Simulation summary

formula; space group; system; functional; remark; result; observed
Ni2SiO4; No. 227; spins ferromagnetic; PBE+U; -; maximum site-projected spin moment 1.772 μ_B; Ni2SiO4 (Pnma): ordered moment 2.08 μB (for Ni, 2 K, neutron powder diffraction)
ZnTiWO6; Cm; -; DFT-LDA; doubtful; electron effective mass m* 1.50 m_e; -
Bi2Se3; Pnma; -2.4% biaxial strain in the (010) plane, other dimensions held; PBE+D3(BJ); -; "E_strain 9.143 meV atom⁻¹; average in-plane stress (σ_xx + σ_yy)/2 (tensile > 0) -2.424 GPa"; -
Pb6SeTe5; No. 164; +2% uniaxial strain along [11-20]; GFN1-xTB (tight binding); -; "E_strain 1.962 meV atom⁻¹; σ_uniaxial (tensile > 0) 1.083 GPa"; -
altaite (PbTe); -; -1.2% uniaxial strain along [001]; DFT (PBEsol); -; average volume per atom 33 Å³/atom; unstrained PbTe (Fm-3m): volume 33.90 Å³/atom (diffraction)
cubic LaAlO3; No. 221; -1.5% uniaxial strain along [111]; SevenNet-l3i5 (machine-learned potential); -; average volume per atom 11 Å³/atom; unstrained LaAlO3 (Pm-3m): volume 11.08 Å³/atom (diffraction)
gamma-Si3N4; Fd-3m; -0.8% biaxial strain in the (110) plane; DFT (r2SCAN); -; "E_strain 2.998 meV atom⁻¹; average in-plane stress (σ_xx + σ_yy)/2 (tensile > 0) -6.748 GPa"; -
In2B4N3P3; No. 38; at 4 GPa; PBE+D3(BJ); -; "maximum first-shell In–neighbour separation r_max 2.217 Å; relative volume variation -9.173 %"; -
SnSiO4; Cmmm; +2.25% shear strain between [001] and [010]; rigid-ion Morse (force field); -; "E_strain 0.598 meV atom⁻¹; shear stress 0.925 GPa"; -
LiInOTe; No. 25; -1.6% biaxial strain in the (001) plane; DFT (r2SCAN); -; "DOS within ~0.2 eV of E_F 0.205 states/eV per atom; average Fermi velocity 4.986 10⁵ m/s"; -
YRh2Si2; No. 139; at 4 GPa; revTPSS; -; average volume per atom 16 Å³/atom; -
CsPt2S3; No. 166; -; DFT (PBEsol); -; average volume per atom 25 Å³/atom; -
ZrTiGeSi3; No. 5; -1% biaxial strain in the (001) plane; PET-OMat-S (machine-learned potential); -; average volume per atom 16 Å³/atom; -
ordered InCl0.5I0.5; No. 38; +3.6% biaxial strain in the (001) plane, other dimensions held; LDA (VWN); -; electron effective mass m* 0.29 m_e; -
hexagonal close-packed Al; -; -0.5% biaxial strain in the (0001) plane; rVV10; -; "DOS within ~0.2 eV of E_F 0.424 states/eV per atom; average Fermi velocity 14.79 10⁵ m/s; E_strain 0.359 meV atom⁻¹; average in-plane stress (σ_xx + σ_yy)/2 (tensile > 0) -0.545 GPa"; -
TaNbO5; No. 11; -2.4% uniaxial strain along [010]; DFT (PBE); doubtful; electron effective mass m* 0.83 m_e; -